Ni6SiGe2 [P-6] | PBE | formation energy from the elements -0.38 eV per atom
WMoO$_{6}$ [#99], -1.2% isotropic strain within the (001) plane | PBE | cell volume per atom 14.4 Å3/atom
AlIn$_{4}$GaTe$_{3}$Se$_{3}$, ultrathin sheet, biaxial strain ε$_{∥}$ = +1.5% | rSCAN | computed VBM–CBM gap 1.60 eV
RuCo$_{7}$ [#35] | PBE | formation energy from the elements 0.08 eV per atom
Rb2Li3VO4 [Ibam] | PBE+U | a-axis lattice constant 5.046 Å | unit-cell parameter b 10.02 Å | lattice constant c 11.57 Å
WMoTe$_{4}$, ultrathin sheet, biaxial strain ε$_{∥}$ = +2.4% | LDA+SOC | VBM depth below vacuum 4.98 eV
MgZnO$_{2}$ [#166] | revTPSS | computed minimum direct energy gap 2.716 eV [expt.: MgZnO2 (alloy, P63mc): band gap = 4.5 eV (film)]
Lu$_{2}$Si$_{2}$O$_{7}$ [#11] | PBEsol | formation energy from the elements -3.25 eV per atom
Ta$_{3}$WO$_{8}$ [#10] | PET-OMat-S (machine-learned potential) (remark: doubtful: it relaxed to a cell whose proportions differ from the given one's by over 8%) | modulus of rigidity (Hill average) 83.16 GPa | modulus of elasticity (Hill average) 221.2 GPa | Poisson's ratio from the Hill-averaged bulk and shear moduli 0.330 | longitudinal sound speed in the polycrystalline material 5.827 km s⁻¹ | polycrystalline transverse sound velocity 2.937 km s⁻¹ | elastic Debye temperature θ$_{D}$ 425.1 K
CdMg4O5 [I-4m2], -2.4% biaxial strain in the (001) plane, other dimensions held | PBEsol (remark: without LO-TO splitting) | highest-frequency Γ mode without LO–TO splitting 682 cm-1
PtPdSe$_{4}$ [#14] | PBE0@PBE | computed VBM–CBM gap 1.38 eV
KCrS2 [R-3m], spins alternating (10-10) planes | WC (remark: doubtful: it includes the strain energy of another functional's geometry) | energy relative to the FM-initialized state 47.57 meV per Cr atom